{"compound": "Sc2Se2O6ClF", "space_group": "Pm", "method": "HSE06", "calculated VBM–CBM gap [eV]": 5.6}
{"compound": "Cr6Al2GaC3", "space_group": "C2/m, #12", "method": "PBEsol", "magnetic moment per atom [μ_B/atom]": 0.3}
{"compound": "Ti3Ir2ZnGa2Al", "space_group": "Amm2, #38", "method": "r2SCAN", "electron-phonon interaction constant lambda": 0.699, "electron mean free path at 300 K [nm]": 2.410}
{"compound": "Cr4Ni", "space_group": "Fmmm, #69", "method": "PBEsol", "unit-cell edge length a [Å]": 2.862, "lattice parameter b [Å]": 3.873, "c lattice constant [Å]": 19.81, "calculated density [g/cm3]": 8.068, "mean distance to the closest neighbouring atom [Å]": 2.408, "mean separation ⟨d⟩ between nickel and its 8 closest neighbors [Å]": 2.415}
{"compound": "Co2Si", "space_group": "P63/mmc, #194", "method": "r2SCAN", "lowest optical-branch frequency at the BZ center (negative for an imaginary mode) [cm^-1]": 54.77}
{"compound": "HfAu4", "space_group": "I4/m", "method": "PBEsol", "V/N [Å3/atom]": 17}
{"compound": "RbMgH2F", "space_group": "P4/mmm", "system": "+0.75% uniaxial strain along [110]", "method": "PBEsol", "lowest optical-branch frequency at the BZ center (negative for an imaginary mode) [cm^-1]": 154.1, "ε_∞ (isotropic average)": 3.119, "n_avg (long-wavelength limit, mean over directions)": 1.766}
{"compound": "Ti7Ir", "space_group": "Pm-3, #200", "method": "LDA", "V/N [Å3/atom]": 15}
{"compound": "Y2CN2O2", "space_group": "P-3m1", "method": "PBEsol", "static dielectric constant ε_0": 11}
{"compound": "MnPtO3", "space_group": "R-3, #148", "method": "TASK", "magnetic moment per atom [μ_B/atom]": 0.0}
{"compound": "TiCo4Ge3", "space_group": "I4/mmm, #139", "method": "PET-OMat-S (machine-learned potential)", "remark": "without LO-TO splitting", "maximum zone-center phonon frequency (no LO-TO splitting) [cm^-1]": 270}
{"compound": "In5GaS8", "space_group": "I-4", "system": "at 8 GPa", "method": "PBEsol", "lowest optical-branch frequency at the BZ center (negative for an imaginary mode) [cm^-1]": -60.17}
{"compound": "ordered Ga0.75Al0.25N", "space_group": "P-43m, #215", "system": "+1.6% equibiaxial strain in (001)", "method": "PET-OMat-S (machine-learned potential)", "strain energy per atom [meV per atom]": 4.726, "average in-plane stress (tensile positive) [GPa]": 4.065}
{"compound": "alpha-Ge3N4", "system": "+1.2% equibiaxial strain in (11-20)", "method": "PBEsol", "remark": "doubtful: the cell isn't fully relaxed; without LO-TO splitting", "maximum zone-center phonon frequency (no LO-TO splitting) [cm^-1]": 860, "observed": "unstrained Ge3N4 (Fd-3m): highest zone-centre phonon 854 cm⁻¹ (polycrystal, Raman)"}
{"compound": "LiLaNBr", "space_group": "R3m, #160", "method": "r2SCAN0", "calculated smallest valence-to-conduction band gap at the same k-point [eV]": 4.235}
{"compound": "CrMoSi3C5", "space_group": "R3m, #160", "method": "HSE06", "calculated VBM–CBM gap [eV]": 0.0}